double perovskite WMgCa2O6 | r2SCAN | maximum phonon frequency: 834 1/cm | mean phonon frequency: 360 1/cm | Debye temperature θD from the average phonon frequency: 690 K | largest frequency gap in the phonon band structure: 72 1/cm | zero-point vibrational energy: 66.9 meV atom⁻¹ | constant-volume specific heat (Cv, 298 K): 0.497 J/g·K
AlBa3As3 in Cmce, no. 64 | r²SCAN+rVV10 | maximum phonon frequency: 344 1/cm | zone-center wavenumber νLO of the highest longitudinal mode: 344 1/cm | mean phonon frequency: 129 1/cm | Debye temperature θD from the average phonon frequency: 247 K | largest frequency gap in the phonon band structure: 85 1/cm | zero-point vibrational energy: 24.0 meV atom⁻¹
epsilon-Fe2N | r2SCAN | maximum phonon frequency: 612 1/cm | mean phonon frequency: 290 1/cm | Debye temperature θD from the average phonon frequency: 555 K | largest frequency gap in the phonon band structure: 83 1/cm | zero-point vibrational energy: 53.8 meV atom⁻¹ | constant-volume specific heat (Cv, 298 K): 0.495 J/g·K
Li2CoCl4 in P2/m | r²SCAN+U | maximum phonon frequency: 363 1/cm | zone-center wavenumber νLO of the highest longitudinal mode: 363 1/cm | mean phonon frequency: 186 1/cm | Debye temperature θD from the average phonon frequency: 357 K | largest frequency gap in the phonon band structure: 0 1/cm | zero-point vibrational energy: 34.6 meV atom⁻¹
tetragonal PbTeO3 | r2SCAN | maximum phonon frequency: 761 1/cm | zone-center wavenumber νLO of the highest longitudinal mode: 761 1/cm | mean phonon frequency: 274 1/cm | Debye temperature θD from the average phonon frequency: 527 K | largest frequency gap in the phonon band structure: 235 1/cm | zero-point vibrational energy: 51.0 meV atom⁻¹
GdAg2In in Fm-3m | r2SCAN | maximum phonon frequency: 145 1/cm | mean phonon frequency: 91 1/cm | Debye temperature θD from the average phonon frequency: 175 K | largest frequency gap in the phonon band structure: 0 1/cm | zero-point vibrational energy: 16.9 meV atom⁻¹ | constant-volume specific heat (Cv, 298 K): 0.201 J/g·K
NiSeO3 in Pnma, no. 62 | r²SCAN+U | maximum phonon frequency: 795 1/cm | zone-center wavenumber νLO of the highest longitudinal mode: 795 1/cm | mean phonon frequency: 361 1/cm | Debye temperature θD from the average phonon frequency: 693 K | largest frequency gap in the phonon band structure: 115 1/cm | zero-point vibrational energy: 67.2 meV atom⁻¹
HgAs2 in P-3m1, no. 164 | r²SCAN+rVV10 (remark: may be too low, without LO-TO splitting) | maximum phonon frequency: 311 1/cm
Cu2La in P6/mmm, no. 191 | r2SCAN | maximum phonon frequency: 194 1/cm | mean phonon frequency: 113 1/cm | Debye temperature θD from the average phonon frequency: 217 K | largest frequency gap in the phonon band structure: 0 1/cm | zero-point vibrational energy: 21.0 meV atom⁻¹ | constant-volume specific heat (Cv, 298 K): 0.274 J/g·K
ZnPt3O6 in Cmmm | r2SCAN | maximum phonon frequency: 779 1/cm | mean phonon frequency: 390 1/cm | Debye temperature θD from the average phonon frequency: 748 K | largest frequency gap in the phonon band structure: 9 1/cm | zero-point vibrational energy: 72.5 meV atom⁻¹ | constant-volume specific heat (Cv, 298 K): 0.243 J/g·K
VNbMnSe4 in Cm, no. 8 | r2SCAN (remark: has imaginary modes; may be too low, without LO-TO splitting) | maximum phonon frequency: 296 1/cm
GaInSr2S5 in Cmc21, no. 36 | r2SCAN | maximum phonon frequency: 401 1/cm | zone-center wavenumber νLO of the highest longitudinal mode: 401 1/cm | mean phonon frequency: 182 1/cm | Debye temperature θD from the average phonon frequency: 350 K | largest frequency gap in the phonon band structure: 28 1/cm | zero-point vibrational energy: 33.9 meV atom⁻¹
LiKSe in P4/nmm, no. 129 | r2SCAN | maximum phonon frequency: 388 1/cm | zone-center wavenumber νLO of the highest longitudinal mode: 388 1/cm | mean phonon frequency: 177 1/cm | Debye temperature θD from the average phonon frequency: 339 K | largest frequency gap in the phonon band structure: 93 1/cm | zero-point vibrational energy: 32.9 meV atom⁻¹
ordered Y2Te0.5Se2.5 in C2/m, no. 12 | r²SCAN+rVV10 | maximum phonon frequency: 264 1/cm | zone-center wavenumber νLO of the highest longitudinal mode: 264 1/cm | mean phonon frequency: 132 1/cm | Debye temperature θD from the average phonon frequency: 253 K | largest frequency gap in the phonon band structure: 0 1/cm | zero-point vibrational energy: 24.5 meV atom⁻¹
SnLi2F6 in P42/mnm, no. 136 | r2SCAN | maximum phonon frequency: 632 1/cm | zone-center wavenumber νLO of the highest longitudinal mode: 632 1/cm | mean phonon frequency: 303 1/cm | Debye temperature θD from the average phonon frequency: 581 K | largest frequency gap in the phonon band structure: 0 1/cm | zero-point vibrational energy: 56.3 meV atom⁻¹
Nd2Sn2O7 in Fd-3m | r2SCAN | maximum phonon frequency: 725 1/cm | mean phonon frequency: 336 1/cm | Debye temperature θD from the average phonon frequency: 645 K | largest frequency gap in the phonon band structure: 29 1/cm | zero-point vibrational energy: 62.5 meV atom⁻¹ | constant-volume specific heat (Cv, 298 K): 0.338 J/g·K
CuAlSnS4 in Imma | r2SCAN | maximum phonon frequency: 422 1/cm | zone-center wavenumber νLO of the highest longitudinal mode: 419 1/cm | mean phonon frequency: 230 1/cm | Debye temperature θD from the average phonon frequency: 441 K | largest frequency gap in the phonon band structure: 0 1/cm | zero-point vibrational energy: 42.7 meV atom⁻¹
SrGaO4B in Pccn, no. 56 | r2SCAN | maximum phonon frequency: 1372 1/cm | mean phonon frequency: 459 1/cm | Debye temperature θD from the average phonon frequency: 880 K | largest frequency gap in the phonon band structure: 238 1/cm | zero-point vibrational energy: 85.3 meV atom⁻¹ | constant-volume specific heat (Cv, 298 K): 0.514 J/g·K
CrMn3La3SrO12 in R3, no. 146 | r²SCAN+U | maximum phonon frequency: 728 1/cm | mean phonon frequency: 317 1/cm | Debye temperature θD from the average phonon frequency: 608 K | largest frequency gap in the phonon band structure: 22 1/cm | zero-point vibrational energy: 58.9 meV atom⁻¹ | constant-volume specific heat (Cv, 298 K): 0.440 J/g·K
SnHgEu in P63mc, no. 186 | r2SCAN | maximum phonon frequency: 143 1/cm | mean phonon frequency: 84 1/cm | Debye temperature θD from the average phonon frequency: 162 K | largest frequency gap in the phonon band structure: 12 1/cm | zero-point vibrational energy: 15.7 meV atom⁻¹ | constant-volume specific heat (Cv, 298 K): 0.156 J/g·K
Ga6Mn5 in C2/m, no. 12 | r2SCAN | maximum phonon frequency: 258 1/cm | mean phonon frequency: 162 1/cm | Debye temperature θD from the average phonon frequency: 311 K | largest frequency gap in the phonon band structure: 0 1/cm | zero-point vibrational energy: 30.2 meV atom⁻¹ | constant-volume specific heat (Cv, 298 K): 0.375 J/g·K
InMgY in P-62m, no. 189 | r2SCAN | maximum phonon frequency: 285 1/cm | mean phonon frequency: 146 1/cm | Debye temperature θD from the average phonon frequency: 280 K | largest frequency gap in the phonon band structure: 31 1/cm | zero-point vibrational energy: 27.2 meV atom⁻¹ | constant-volume specific heat (Cv, 298 K): 0.313 J/g·K
MnCo3Te4 in P-43m, no. 215 | r2SCAN (remark: may be too low, without LO-TO splitting) | maximum phonon frequency: 230 1/cm
quadruple perovskite Fe4Cu3HoO12 | r²SCAN+U | maximum phonon frequency: 644 1/cm | mean phonon frequency: 361 1/cm | Debye temperature θD from the average phonon frequency: 693 K | largest frequency gap in the phonon band structure: 21 1/cm | zero-point vibrational energy: 67.2 meV atom⁻¹ | constant-volume specific heat (Cv, 298 K): 0.493 J/g·K
YKS2 in R-3m, no. 166 | r²SCAN+rVV10 | maximum phonon frequency: 324 1/cm | zone-center wavenumber νLO of the highest longitudinal mode: 324 1/cm | mean phonon frequency: 181 1/cm | Debye temperature θD from the average phonon frequency: 347 K | largest frequency gap in the phonon band structure: 0 1/cm | zero-point vibrational energy: 33.7 meV atom⁻¹
Cs2SiF6 in Fm-3m, no. 225 | r2SCAN | maximum phonon frequency: 773 1/cm | zone-center wavenumber νLO of the highest longitudinal mode: 773 1/cm | mean phonon frequency: 298 1/cm | Debye temperature θD from the average phonon frequency: 572 K | largest frequency gap in the phonon band structure: 154 1/cm | zero-point vibrational energy: 55.5 meV atom⁻¹
Y7LuO12 in I212121, no. 24 | r2SCAN | maximum phonon frequency: 622 1/cm | zone-center wavenumber νLO of the highest longitudinal mode: 622 1/cm | mean phonon frequency: 320 1/cm | Debye temperature θD from the average phonon frequency: 613 K | largest frequency gap in the phonon band structure: 28 1/cm | zero-point vibrational energy: 59.4 meV atom⁻¹
CuAuF4 in P-1 | r2SCAN | maximum phonon frequency: 563 1/cm | zone-center wavenumber νLO of the highest longitudinal mode: 563 1/cm | mean phonon frequency: 235 1/cm | Debye temperature θD from the average phonon frequency: 452 K | largest frequency gap in the phonon band structure: 9 1/cm | zero-point vibrational energy: 43.8 meV atom⁻¹
Pd2Y2O5 in P42/m, no. 84 | r2SCAN | maximum phonon frequency: 647 1/cm | zone-center wavenumber νLO of the highest longitudinal mode: 647 1/cm | mean phonon frequency: 328 1/cm | Debye temperature θD from the average phonon frequency: 630 K | largest frequency gap in the phonon band structure: 0 1/cm | zero-point vibrational energy: 61.1 meV atom⁻¹
Ni5Ba6O15 in R32, no. 155 | r²SCAN+U | maximum phonon frequency: 664 1/cm | zone-center wavenumber νLO of the highest longitudinal mode: 656 1/cm | mean phonon frequency: 323 1/cm | Debye temperature θD from the average phonon frequency: 619 K | largest frequency gap in the phonon band structure: 38 1/cm | zero-point vibrational energy: 60.0 meV atom⁻¹
Al2BaSb2O7 in R32, no. 155 | r2SCAN | maximum phonon frequency: 1019 1/cm | zone-center wavenumber νLO of the highest longitudinal mode: 1019 1/cm | mean phonon frequency: 375 1/cm | Debye temperature θD from the average phonon frequency: 719 K | largest frequency gap in the phonon band structure: 169 1/cm | zero-point vibrational energy: 69.7 meV atom⁻¹
CsFe2Se3 in Cmcm | r²SCAN+rVV10 | maximum phonon frequency: 316 1/cm | mean phonon frequency: 147 1/cm | Debye temperature θD from the average phonon frequency: 282 K | largest frequency gap in the phonon band structure: 0 1/cm | zero-point vibrational energy: 27.3 meV atom⁻¹ | constant-volume specific heat (Cv, 298 K): 0.294 J/g·K [measured: Debye temperature = 164 K (single crystal, calorimetric, T^3 term of the low-temperature specific heat)]